DFT results

- Si2GeO6 (C2): PBE lattice constant a 8.808 Å, lattice constant b 5.005 Å, lattice constant c 5.575 Å, density 3.038 g/cm³, mean distance to the nearest neighbour 1.645 Å, β of the conventional cell 90.68 °
- CsLuS<sub>2</sub> (No. 194), -1.5% biaxial strain in the (0001) plane: PBEsol lattice constant a 3.894 Å, lattice constant c 15.92 Å, density 5.911 g/cm³, mean distance to the nearest neighbour 2.854 Å, shortest distance from Cs to its first shell of neighbours 3.380 Å, longest distance from Cs to its first shell of neighbours 3.380 Å [measured: unstrained CsLuS2 (P63/mmc): a = 3.98 Å]
- Ga<sub>2</sub>NP (No. 6), -2% biaxial strain in the (100) plane: PBEsol lattice constant a 6.171 Å, lattice constant b 3.435 Å, lattice constant c 11.36 Å, density 5.086 g/cm³, mean distance to the nearest neighbour 2.058 Å, shortest distance from N to its first shell of neighbours 1.929 Å
- In<sub>2</sub>Al<sub>2</sub>P<sub>3</sub>As (No. 6): PBEsol lattice constant a 7.001 Å, lattice constant b 4.041 Å, lattice constant c 7.023 Å, density 3.999 g/cm³, mean distance to the nearest neighbour 2.433 Å, β of the conventional cell 109.4 °
- CsGaF<sub>4</sub> (No. 119): LDA lattice constant a 7.569 Å, lattice constant c 3.719 Å, density 4.343 g/cm³, mean distance to the nearest neighbour 1.969 Å
- Ge2VSbTe5 (P3m1), -0.75% biaxial strain in the (0001) plane: rev-vdW-DF2 lattice constant a 4.129 Å, lattice constant c 16.78 Å, density 6.409 g/cm³, mean distance to the nearest neighbour 2.867 Å, shortest distance from V to its first shell of neighbours 2.758 Å, longest distance from V to its first shell of neighbours 2.849 Å
- Zr<sub>3</sub>TiSi<sub>4</sub> (No. 6), -3% uniaxial strain along [010]: r2SCAN lattice constant a 5.272 Å, lattice constant b 3.641 Å, lattice constant c 6.992 Å, density 5.368 g/cm³, mean distance to the nearest neighbour 2.546 Å, shortest distance from Si to its first shell of neighbours 2.404 Å
- Na2LiAg2F5 (Imm2), at 9 GPa: PBE lattice constant a 3.032 Å, lattice constant b 4.630 Å, lattice constant c 16.80 Å, density 5.119 g/cm³, mean distance to the nearest neighbour 2.179 Å, shortest distance from F to its first shell of neighbours 1.946 Å
- HfZrN<sub>2</sub>F<sub>2</sub> (No. 115), +2% uniaxial strain along [110]: PBEsol lattice constant a 3.655 Å, lattice constant c 5.110 Å, density 8.167 g/cm³, mean distance to the nearest neighbour 2.222 Å, shortest distance from N to its first shell of neighbours 2.229 Å, longest distance from N to its first shell of neighbours 2.231 Å
- Ti<sub>4</sub>C<sub>3</sub>N (No. 166), -1.5% biaxial strain in the (0001) plane: PBE lattice constant a 3.006 Å, lattice constant c 30.09 Å, density 5.111 g/cm³, mean distance to the nearest neighbour 2.125 Å, shortest distance from N to its first shell of neighbours 2.154 Å, longest distance from N to its first shell of neighbours 2.154 Å
- Mg5ZnO6 (Amm2): r2SCAN lattice constant a 4.211 Å, lattice constant b 3.484 Å, lattice constant c 18.07 Å, density 3.543 g/cm³, mean distance to the nearest neighbour 2.006 Å
- MgCd5S3Se3 (P3m1), -1.5% biaxial strain in the (0001) plane: PBE lattice constant a 4.206 Å, lattice constant c 21.11 Å, density 4.721 g/cm³, mean distance to the nearest neighbour 2.562 Å, shortest distance from S to its first shell of neighbours 2.462 Å, longest distance from S to its first shell of neighbours 2.574 Å
- SnGeO<sub>4</sub> (No. 14), +3% biaxial strain in the (001) plane: PBE lattice constant a 5.707 Å, lattice constant b 4.834 Å, lattice constant c 5.510 Å, density 6.104 g/cm³, mean distance to the nearest neighbour 1.938 Å, shortest distance from Sn to its first shell of neighbours 2.052 Å
- DyFe₄Sb₁₂ (No. 204): PBE lattice constant a 9.166 Å
- La3Mn8B6 (Fmmm): PBE lattice constant a 5.346 Å, lattice constant b 9.527 Å, lattice constant c 17.23 Å
- BiSbSeTe<sub>2</sub> (No. 8), +1.5% biaxial strain in the (001) plane: r2SCAN+D3(BJ) lattice constant a 20.81 Å, lattice constant b 4.318 Å, lattice constant c 7.299 Å, density 6.799 g/cm³, mean distance to the nearest neighbour 2.972 Å, shortest distance from Te to its first shell of neighbours 2.966 Å
- Sn<sub>5</sub>Ge<sub>11</sub> (No. 156), at 3 GPa: r2SCAN lattice constant a 4.147 Å, lattice constant c 27.24 Å, density 5.699 g/cm³, mean distance to the nearest neighbour 2.490 Å, shortest distance from Sn to its first shell of neighbours 2.570 Å, longest distance from Sn to its first shell of neighbours 2.794 Å
- Ti<sub>3</sub>Co<sub>3</sub>Ge<sub>2</sub>Si (No. 174), +2.4% uniaxial strain along [1-100]: r2SCAN lattice constant a 6.159 Å, lattice constant c 3.717 Å, density 6.814 g/cm³, mean distance to the nearest neighbour 2.411 Å, shortest distance from Si to its first shell of neighbours 2.299 Å, longest distance from Si to its first shell of neighbours 2.578 Å
- Ag<sub>3</sub>Cu<sub>3</sub>Sn<sub>2</sub> (No. 6), -1.5% biaxial strain in the (001) plane: PBEsol lattice constant a 4.995 Å, lattice constant b 4.451 Å, lattice constant c 5.713 Å, density 9.830 g/cm³, mean distance to the nearest neighbour 2.728 Å, shortest distance from Sn to its first shell of neighbours 2.729 Å
- HfSn3O6 (P4/mmm), at 4 GPa: PBEsol lattice constant a 4.065 Å, lattice constant c 8.054 Å, density 7.866 g/cm³, mean distance to the nearest neighbour 2.181 Å, shortest distance from Hf to its first shell of neighbours 2.033 Å, longest distance from Hf to its first shell of neighbours 2.038 Å
- RbErFeSe<sub>3</sub> (No. 63): PBE lattice constant a 4.108 Å, lattice constant b 15.64 Å, lattice constant c 10.73 Å
- LiSbHf<sub>2</sub>O<sub>6</sub> (No. 121), at 2 GPa: PBEsol lattice constant a 5.535 Å, lattice constant c 8.131 Å, density 7.754 g/cm³, mean distance to the nearest neighbour 2.123 Å, shortest distance from Li to its first shell of neighbours 2.555 Å, longest distance from Li to its first shell of neighbours 2.768 Å
- Ge<sub>2</sub>SiC (No. 156), at 0.5 GPa: rev-vdW-DF2 lattice constant a 3.024 Å, lattice constant c 8.300 Å, density 4.683 g/cm³, mean distance to the nearest neighbour 2.062 Å, shortest distance from C to its first shell of neighbours 1.850 Å, longest distance from C to its first shell of neighbours 2.034 Å
- GaAl<sub>3</sub>PAs<sub>3</sub> (No. 160): PBE lattice constant a 4.015 Å, lattice constant c 39.33 Å, density 3.686 g/cm³, mean distance to the nearest neighbour 2.444 Å, shortest distance from Al to its first shell of neighbours 2.389 Å, longest distance from Al to its first shell of neighbours 2.482 Å